Computed values

r2SCAN predicts that Sr4O2(SO4)S (P1) has a calculated minimum direct band gap of 3.11 eV. r2SCAN+rVV10 predicts that NiGaTe2 (P3m1) has a density of 6.80 g/cc, an energy relative to the most stable decomposition products of 42 meV/atom, a cohesive energy (E_coh) of 3.53 eV atom⁻¹ and a total DOS at the Fermi energy of 0.43 per eV per atom. r2SCAN predicts that VCr3Ru4Pt3Be3 (P4mm) has a total magnetic moment per atom of 0.00 Bohr magnetons per atom. the learned potential PET-MAD, at its own relaxed structure and not DFT's predicts that Mg2Au (P4/nmm) has a volume V after geometry optimisation with a machine-learned force field of 19.85 Å³/atom, a ML-potential energy of formation for structures optimised with the same potential of -0.451 eV atom⁻¹ and an energy relative to competing phases from a machine-learning potential at its own optimized geometries of 70 meV/atom. Measurements on Mg2Au (Pnma) find a volume of 18.99 Å³/atom (diffraction). HSE06 gives LaCuRe2O6 (R32) a calculated minimum direct band gap of 2.61 eV, a density of 9.46 g/cc and an energy relative to the most stable decomposition products of 192 meV/atom. r2SCAN gives La3Ru7 (P-1) a density of 9.47 g/cc, an energy relative to the most stable decomposition products of 157 meV/atom, a cohesive energy (E_coh) of 5.58 eV atom⁻¹ and a total DOS at the Fermi energy of 1.05 per eV per atom. r2SCAN+U+rVV10 gives TiSbO2(CO3) (Cmcm) a total magnetic moment per atom of 0.00 Bohr magnetons per atom. r2SCAN+rVV10 gives MnCu4C2S2 (P-1) a formation energy of -0.23 eV atom⁻¹. r2SCAN predicts that NbGe3 (P4/mmm) has a formation energy of 0.07 eV atom⁻¹. r2SCAN predicts that Sr2Cu2IrO5 (C2/m) has an atomic volume of 12.9 Å³/atom. r2SCAN gives CrRu2Ir (Cmcm) a B0 of 263 GPa. r2SCAN predicts that Cd2Au2S3 (F222) has a B0 of 58 GPa. r2SCAN predicts that Sr5CoP4 (Cmcm) has a formation energy of -1.08 eV atom⁻¹. r2SCAN gives LaNbO (P4/nmm) a maximum local magnetic moment of 0.78 μB, a volume magnetization μ0M of 0.00 T, an abs((N_↑ − N_↓)/(N_↑ + N_↓)) at EF of 0.00 % and an energy by which FM order is favored over the best competing order of -112 meV per magnetic atom. G0W0 with spin-orbit coupling predicts that BiAlO3 (Pcca) has a calculated band gap Eg of 3.87 eV. r2SCAN+rVV10 predicts that MgSO3·5H2O (P1) has a formation energy of -1.31 eV atom⁻¹.